Simulation summary

When a (110)-oriented surface of ZnCd2Te3 in #36 (t_film = 4.4 Å) is calculated with DFT-PBEsol, the calculated band gap is 2.43 eV.
When a (11-20)-oriented surface of TiMnAsSb in #156 (t_film = 3.7 Å) is calculated with DFT-PBE, the surface energy γ is 0.69 J/m^2.
When BaSr3In4O10 in P1 is calculated with DFT-PBE, the volume per atom is 16.5 A^3/atom.
We ran DFT-PBE on a neutral vacancy on the Ge sublattice in Ge3Si3N8 in #174 (vs. pure elements, 28 atoms/cell) (remark: doubtful: it includes the strain energy of another functional's geometry) and found that its formation energy E_f is 8.80 eV.
We ran DFT-PBEsol on a (101)-oriented surface of thallium indium diselenide in #140 (t_film = 7.6 Å) and found that its calculated band gap is 1.18 eV. Measurements on bulk TlInSe2 (I4/mcm) find a band gap of 1.2 eV (indirect).
We ran DFT-PBE on a (001) surface slab of tantalum metal (approximately 10 Å thick, with Au on the outermost Ta sites) and found that its work function is 4.97 eV.
When a (001)-oriented surface of rock salt indium(III) arsenide (t_film = 17.3 Å) is calculated with DFT (LDA) (remark: doubtful: it includes the strain energy of another functional's geometry), the surface energy γ is 0.53 J/m^2. Experiment gives InAs (F-43m) a surface energy of 0.43 J/m² (single crystal, (110) face, indentation).
We ran PET-OMAD-S+D3(BJ) (machine-learned potential) on tellurium trioxide in #12 and found that its volume per atom is 14.2 A^3/atom. Measurements on TeO3 (R-3c) find a volume of 11.35 Å³/atom (diffraction).